[MACE-MPA-0 (machine-learned potential)] CrReO4 (P-43m): arithmetic mean of the Voigt and Reuss shear moduli = 13.00 GPa, polycrystalline Young's modulus (Hill) = 36.14 GPa, C11 = 65.82 GPa, C12 = 49.44 GPa, C44 = 17.72 GPa, VRH Poisson's ratio = 0.390
[MEAM (force field)] FeCo2Ni (P4/mmm): arithmetic mean of the Voigt and Reuss shear moduli = 82.64 GPa, polycrystalline Young's modulus (Hill) = 220.8 GPa, C11 = 352.6 GPa, C12 = 83.99 GPa, C13 = 223.2 GPa, C33 = 312.2 GPa
[GGA-PBEsol] Sn2Pb2P2BrCl (P2/m) (remark: doubtful): arithmetic mean of the Voigt and Reuss shear moduli = 22.53 GPa, polycrystalline Young's modulus (Hill) = 58.26 GPa, VRH Poisson's ratio = 0.293, polycrystalline longitudinal elastic wave velocity vl = 3.454 km s⁻¹, shear sound speed (polycrystalline) = 1.869 km s⁻¹, Debye temperature (elastic) = 207.8 K
[SevenNet-l3i5 (machine-learned potential)] ScAl3O6 (R3): arithmetic mean of the Voigt and Reuss shear moduli = 111.3 GPa, polycrystalline Young's modulus (Hill) = 283.5 GPa, C11 = 385.6 GPa, C12 = 162.3 GPa, C13 = 112.4 GPa, C33 = 345.2 GPa
[r²SCAN] Y2STe2 (Amm2): arithmetic mean of the Voigt and Reuss shear moduli = 17.65 GPa, polycrystalline Young's modulus (Hill) = 47.49 GPa, VRH Poisson's ratio = 0.345, polycrystalline longitudinal elastic wave velocity vl = 4.055 km s⁻¹, shear sound speed (polycrystalline) = 1.972 km s⁻¹, Debye temperature (elastic) = 203.6 K
[SevenNet-0 (machine-learned potential)] ordered Ta0.5Nb1.5VC3 (C2/m): arithmetic mean of the Voigt and Reuss shear moduli = 100.7 GPa, polycrystalline Young's modulus (Hill) = 271.4 GPa
[MACE-MPA-0+D3(BJ) (machine-learned potential)] ordered Ge1.5Si1.5N4 (R3): arithmetic mean of the Voigt and Reuss shear moduli = 119.0 GPa, polycrystalline Young's modulus (Hill) = 303.2 GPa, C11 = 410.1 GPa, C12 = 145.0 GPa, C13 = 115.9 GPa, C33 = 444.0 GPa
[PET-OMat-S (machine-learned potential)] LiAg2 (P-3m1): arithmetic mean of the Voigt and Reuss shear moduli = 18.76 GPa, polycrystalline Young's modulus (Hill) = 50.69 GPa, C11 = 98.08 GPa, C12 = 49.14 GPa, C13 = 32.12 GPa, C33 = 90.06 GPa
[MACE-MPA-0 (machine-learned potential)] Co4HfZrGe4 (Cmmm): arithmetic mean of the Voigt and Reuss shear moduli = 67.54 GPa, polycrystalline Young's modulus (Hill) = 179.4 GPa, highest phonon frequency at q = 0 for the cell used in the calculation = 323.9 cm^-1
[MACE-MPA-0 (machine-learned potential)] MgCu2ZrC2 (P4/mmm): arithmetic mean of the Voigt and Reuss shear moduli = 63.67 GPa, polycrystalline Young's modulus (Hill) = 163.9 GPa, C11 = 243.2 GPa, C12 = 62.55 GPa, C13 = 57.68 GPa, C33 = 322.5 GPa
[SevenNet-0 (machine-learned potential)] LuScTa2O8 (Cm): arithmetic mean of the Voigt and Reuss shear moduli = 46.42 GPa, polycrystalline Young's modulus (Hill) = 126.3 GPa, highest phonon frequency at q = 0 for the cell used in the calculation = 851.4 cm^-1, E_mix (ref. LuTaO4 and ScTaO4, both C2/m) = 3.638 meV per atom, VRH Poisson's ratio = 0.361, polycrystalline longitudinal elastic wave velocity vl = 5.609 km s⁻¹
[PET-MAD-S 1.6 (machine-learned potential)] Au2Ag7In2Sn (Amm2): arithmetic mean of the Voigt and Reuss shear moduli = 16.86 GPa, polycrystalline Young's modulus (Hill) = 47.14 GPa, highest phonon frequency at q = 0 for the cell used in the calculation = 155.7 cm^-1, E_mix (ref. Au2Ag7Sn3 and Au2Ag7In3, both Amm2) = 4.289 meV per atom, VRH Poisson's ratio = 0.398, polycrystalline longitudinal elastic wave velocity vl = 3.033 km s⁻¹
[PET-OMAD-S (machine-learned potential)] NaCl-type HfC: arithmetic mean of the Voigt and Reuss shear moduli = 160.0 GPa, polycrystalline Young's modulus (Hill) = 388.8 GPa, C11 = 513.5 GPa, C12 = 84.03 GPa, C44 = 131.2 GPa, VRH Poisson's ratio = 0.215; vs experimental value: shear modulus = 179 GPa (ceramic, 298 K, self-bonded sintered compact), Young's modulus = 424 GPa (rock salt), C11 = 500 GPa (B1 NaCl, 298 K), C12 = 114 GPa (B1 NaCl, 298 K), C44 = 180 GPa, Poisson's ratio = 0.18 (cubic)
[r²SCAN] CdAs2 (I4_122): arithmetic mean of the Voigt and Reuss shear moduli = 21.97 GPa, polycrystalline Young's modulus (Hill) = 56.57 GPa, C11 = 52.39 GPa, C12 = 38.52 GPa, C13 = 33.65 GPa, C33 = 91.38 GPa
[GGA-PBE] KYF4 (R-3m): arithmetic mean of the Voigt and Reuss shear moduli = 26.41 GPa, polycrystalline Young's modulus (Hill) = 67.13 GPa, C11 = 97.25 GPa, C12 = 44.56 GPa, C13 = 25.10 GPa
[GGA-PBE] ScNbO4 (C2/c): arithmetic mean of the Voigt and Reuss shear moduli = 48.05 GPa, polycrystalline Young's modulus (Hill) = 129.9 GPa, highest phonon frequency at q = 0 for the cell used in the calculation = 783.7 cm^-1, VRH Poisson's ratio = 0.352, polycrystalline longitudinal elastic wave velocity vl = 6.507 km s⁻¹, shear sound speed (polycrystalline) = 3.112 km s⁻¹
[GGA-PBEsol] In3P2Sb (P3m1) (remark: doubtful): arithmetic mean of the Voigt and Reuss shear moduli = 22.11 GPa, polycrystalline Young's modulus (Hill) = 58.57 GPa, C11 = 85.87 GPa, C12 = 46.08 GPa, C13 = 32.39 GPa, C33 = 107.0 GPa
[PBE+D3(BJ)] MgCdO2 (P4/mmm): arithmetic mean of the Voigt and Reuss shear moduli = 71.45 GPa, polycrystalline Young's modulus (Hill) = 182.4 GPa, E_mix (ref. CdO and MgO, both Fm-3m) = 139.9 meV per atom, VRH Poisson's ratio = 0.276, polycrystalline longitudinal elastic wave velocity vl = 6.242 km s⁻¹, shear sound speed (polycrystalline) = 3.471 km s⁻¹
[PET-OMat-S (machine-learned potential)] PbCdTe2 (R-3m): arithmetic mean of the Voigt and Reuss shear moduli = 14.95 GPa, polycrystalline Young's modulus (Hill) = 39.95 GPa, C11 = 58.94 GPa, C12 = 30.88 GPa, C13 = 31.54 GPa, C33 = 60.12 GPa
[PET-MAD-S 1.6 (machine-learned potential)] MoW2O9 (Cmmm): arithmetic mean of the Voigt and Reuss shear moduli = 111.0 GPa, polycrystalline Young's modulus (Hill) = 272.6 GPa, highest phonon frequency at q = 0 for the cell used in the calculation = 930.0 cm^-1, VRH Poisson's ratio = 0.229, polycrystalline longitudinal elastic wave velocity vl = 7.474 km s⁻¹, shear sound speed (polycrystalline) = 4.434 km s⁻¹
[PET-OMAD-S (machine-learned potential)] WTiSi2 (P-6m2): arithmetic mean of the Voigt and Reuss shear moduli = 72.58 GPa, polycrystalline Young's modulus (Hill) = 191.3 GPa, C11 = 201.4 GPa, C12 = 136.4 GPa, C13 = 160.3 GPa, C33 = 313.5 GPa
[r²SCAN] Ge: arithmetic mean of the Voigt and Reuss shear moduli = 54.68 GPa, polycrystalline Young's modulus (Hill) = 130.6 GPa, C11 = 125.7 GPa, C12 = 43.96 GPa, C44 = 66.46 GPa, VRH Poisson's ratio = 0.194; vs experimental value: shear modulus = 54.5 GPa (isotropic aggregate from single-crystal data), Young's modulus = 132 GPa, C11 = 129 GPa (single crystal, 300 K), C12 = 48.3 GPa (single crystal, 298 K), C44 = 66.66 GPa (single crystal, 298 K), Poisson's ratio = 0.273 (300 K)
[GGA-PBE] ordered Sc0.75In0.25N (Pm-3m): arithmetic mean of the Voigt and Reuss shear moduli = 127.5 GPa, polycrystalline Young's modulus (Hill) = 310.4 GPa, E_mix (ref. InN and ScN, both Fm-3m) = 60.91 meV per atom, VRH Poisson's ratio = 0.217, polycrystalline longitudinal elastic wave velocity vl = 8.177 km s⁻¹, shear sound speed (polycrystalline) = 4.915 km s⁻¹
[PET-OMAD-S (machine-learned potential)] CdZn5Te3Se3 (Cm): arithmetic mean of the Voigt and Reuss shear moduli = 22.95 GPa, polycrystalline Young's modulus (Hill) = 60.16 GPa, highest phonon frequency at q = 0 for the cell used in the calculation = 216.9 cm^-1, VRH Poisson's ratio = 0.311, polycrystalline longitudinal elastic wave velocity vl = 3.857 km s⁻¹, shear sound speed (polycrystalline) = 2.021 km s⁻¹
[rigid-ion Morse (force field)] Sc3AlO6 (R3): arithmetic mean of the Voigt and Reuss shear moduli = 103.4 GPa, polycrystalline Young's modulus (Hill) = 268.1 GPa, highest phonon frequency at q = 0 for the cell used in the calculation = 796.4 cm^-1, E_mix (ref. Sc2O3 and Al2O3, both R-3c) = 75.35 meV per atom, VRH Poisson's ratio = 0.297, polycrystalline longitudinal elastic wave velocity vl = 9.539 km s⁻¹
[GGA-PBEsol] W2MoSi6 (C222) (remark: doubtful): arithmetic mean of the Voigt and Reuss shear moduli = 160.2 GPa, polycrystalline Young's modulus (Hill) = 391.0 GPa, VRH Poisson's ratio = 0.221, polycrystalline longitudinal elastic wave velocity vl = 7.128 km s⁻¹, shear sound speed (polycrystalline) = 4.268 km s⁻¹, Debye temperature (elastic) = 593.9 K
[optB88-vdW] Si: arithmetic mean of the Voigt and Reuss shear moduli = 63.52 GPa, polycrystalline Young's modulus (Hill) = 153.8 GPa, C11 = 153.2 GPa, C12 = 56.17 GPa, C44 = 76.07 GPa, VRH Poisson's ratio = 0.210; vs experimental value: shear modulus = 65 GPa, Young's modulus = 160 GPa (diamond), C11 = 167.5 GPa (298 K), C12 = 63.9 GPa (cubic, single crystal, 298 K), C44 = 79.6 GPa (diamond, single crystal, pure), Poisson's ratio = 0.223 (isotropic aggregate from single-crystal elastic data)
[MACE-MPA-0 (machine-learned potential)] ZrSiC2 (P6_3mc): arithmetic mean of the Voigt and Reuss shear moduli = 34.40 GPa, polycrystalline Young's modulus (Hill) = 95.71 GPa, C11 = 202.7 GPa, C12 = 119.8 GPa, C13 = 113.5 GPa, C33 = 221.2 GPa
[PET-OMAD-S (machine-learned potential)] ordered Sc0.8In0.2N (I4/mmm): arithmetic mean of the Voigt and Reuss shear moduli = 136.3 GPa, polycrystalline Young's modulus (Hill) = 331.7 GPa, C11 = 399.6 GPa, C12 = 83.08 GPa, C13 = 112.0 GPa, C33 = 346.4 GPa
[PET-OMAD-S (machine-learned potential)] Au3CuSn4 (C2/m): arithmetic mean of the Voigt and Reuss shear moduli = 25.24 GPa, polycrystalline Young's modulus (Hill) = 68.90 GPa, VRH Poisson's ratio = 0.365, polycrystalline longitudinal elastic wave velocity vl = 3.294 km s⁻¹, shear sound speed (polycrystalline) = 1.519 km s⁻¹, Debye temperature (elastic) = 183.4 K
[MACE-MPA-0 (machine-learned potential)] LiAgBiNbO6 (R3): arithmetic mean of the Voigt and Reuss shear moduli = 46.59 GPa, polycrystalline Young's modulus (Hill) = 120.3 GPa, C11 = 166.7 GPa, C12 = 74.04 GPa, C13 = 62.31 GPa, C33 = 139.7 GPa
[MACE-MPA-0 (machine-learned potential)] SnGeSi2O8 (C2): arithmetic mean of the Voigt and Reuss shear moduli = 24.58 GPa, polycrystalline Young's modulus (Hill) = 50.38 GPa, highest phonon frequency at q = 0 for the cell used in the calculation = 1042 cm^-1, E_mix (ref. SnSiO4 and GeSiO4, both C2221) = -0.806 meV per atom